DFT results

formula, space group, system, observed, theory, remark, result
Ag2SnSe2S, Cmc21, -, -, r2SCAN+rVV10, -, flatness of the minimum-surface-energy crystal shape 1.423; fraction of the Wulff shape covered by the predominant {hkl} family 39 %; area-averaged γ of the equilibrium crystal shape (ECS) 0.35 J m⁻²
Cs2Pt3Se4, "Fmmm, #69", -, -, r2SCAN+rVV10, -, D_calc 7.56 g/cm³; decomposition energy (negative if stable) -9 meV per atom; cohesive energy 4.23 eV/atom
Sc3Co7B2, "R-3m, #166", -, -, r2SCAN, -, elongation of the crystal's equilibrium form 1; flatness of the minimum-surface-energy crystal shape 1.01; fraction of the Wulff shape covered by the predominant {hkl} family 22 %; area-averaged γ of the equilibrium crystal shape (ECS) 2.327 J m⁻²; E_form (5 nm NP) -0.127 eV/atom; particle sphericity from the Wulff construction 0.97
MgZrO3, "R-3, #148", neutral Va(Zr) defect, -, r2SCAN, -, ΔM_tot per vacancy 0.00 μB
Fe5B2P, "I4/mcm, #140", -, "saturation moment per atom 1 μB (tetragonal Cr5B3 type, ceramic, 5 K, SQUID magnetometry)", r2SCAN, -, net magnetization 1.39 Bohr magnetons per atom
Ca3Ni3Ga8, Immm, "(001) surface, slab: large", -, "BEEF-vdW, on RPBE's structures", -, H adsorption energy (BEEF-vdW) -0.19 eV; BEEF-vdW adsorption energy of CO -0.58 eV; ΔE_H* − ΔE_CO* (BEEF-vdW) 0.39 eV
TiTeS, P-3m1, -, -, r2SCAN+rVV10, -, E_form -1.14 eV/atom
Sc3GaO6, R-3, -, -, "r2SCAN+rVV10, with faces that a learned potential relaxed and DFT didn't", -, formation energy of a 5 nm nanoparticle from MLIP-relaxed slabs (no DFT relaxation) -3.314 eV/atom
Y2Co2In, Cmmm, -, -, r2SCAN, -, compression modulus 75 GPa
Cu3Sn, Cmcm, (010) surface, -, the study of adsorption in BEEF-vdW (on RPBE's structures), -, standard deviation σ_BEEF of the binding energy of adsorbed COOH 0.18 eV; spread of the binding energy difference between adsorbed COOH and HCOO across the BEEF-vdW ensemble 0.13 eV; standard deviation σ_BEEF of the binding energy of adsorbed HCOO 0.21 eV
Cu2HgGeSeS3, "Cm, #8", Nb(Cu) defect, -, "the study of a defect (r2SCAN, against HSE06's band edges)", -, ΔH_f of the defect at E_F = E_VBM + E_g/2 in its most favorable growth limit 2.52 eV
La3PdCu3, Cmcm, -, -, r2SCAN, -, compression modulus 67 GPa
β-Mg2Si, -, -, "band gap 0.77 eV (antifluorite, 0 K, indirect)", G0W0 with the Wannier-Mott model (from r2SCAN), "estimated for the indirect exciton, with the direct one at 2.66 eV, and with the binding by the Wannier-Mott model", calculated E_g^opt (G0W0+BSE) 0.76 eV
W2B, "I4/mcm, #140", -, "density 17.14 g/cm³ (γ, tetragonal)", r2SCAN+rVV10, -, D_calc 17.19 g/cm³; decomposition energy (negative if stable) -14 meV per atom; cohesive energy 7.97 eV/atom; density of states at the Fermi energy 0.54 per eV per atom
Zr3In, "Pm-3m, #221", -, -, r2SCAN, -, E_form -0.30 eV/atom
SrSiTeO6(2-1-12) surface, "P312, #149", -, -, r2SCAN, -, valence band maximum below the vacuum level 6.54 eV
Ge7CF32, "I-43m, #217", -, -, optB86b-vdW, -, volume per atom 15.9 Å³ per atom
ZrMo2O8, Pmn21, (010) surface, -, the study of adsorption in HSE06 (starting from r2SCAN's structures), -, energy of adsorption of CO from the Heyd–Scuseria–Ernzerhof (HSE06) functional -0.47 eV
BaHo2FeS5(112) surface, "I4/mcm, #140", -, -, RPBE, -, *CO adsorption energy ΔE from RPBE -0.64 eV
In2SnTe, "I-42d, #122", -, -, r2SCAN, -, E_form -0.24 eV/atom
Ba4ZnO, "Cmcm, #63", -, -, r2SCAN, -, net magnetization 0.00 Bohr magnetons per atom
YAsTe, "Pnma, #62", -, -, r2SCAN+rVV10, -, calculated E_g 0.35 eV
Cu2ZnSnTe3Se, P1, -, -, r2SCAN+rVV10, -, E_form -0.29 eV/atom
ZnGaSnSb3, "Imm2, #44", -, -, r2SCAN+rVV10, -, compression modulus 51 GPa
ScNbN2, R-3m, -, -, r2SCAN, -, compression modulus 270 GPa
Hf3SiC(130) surface, "Cmcm, #63", -, -, r2SCAN, "on (130), next to Hf", dissociative chemisorption energy of H2O with fragments on neighbouring sites at the r²SCAN level -3.09 eV
AgZn2AlSe4, "I-42m, #121", -, -, r2SCAN, no self-trapped carrier was found, hole self-trapping energy 0.00 eV
TbB, "Cmcm, #63", -, -, r2SCAN+rVV10, -, compression modulus 71 GPa
Sr2AgZn, "Amm2, #38", neutral Va(Sr) defect, -, r2SCAN, -, ΔM_tot per vacancy 0.19 μB
Pd2Se(111) surface, "Pnma, #62", -, -, r2SCAN+rVV10, -, work function 5.13 eV
HgCrTeO6, C2/c, -, -, r2SCAN+rVV10, -, modulus of rigidity 38 GPa; elastic modulus (E) 99 GPa
Sc2Mg5In(100) surface, "Amm2, #38", -, -, r2SCAN, -, surface energy γ 0.91 J m⁻²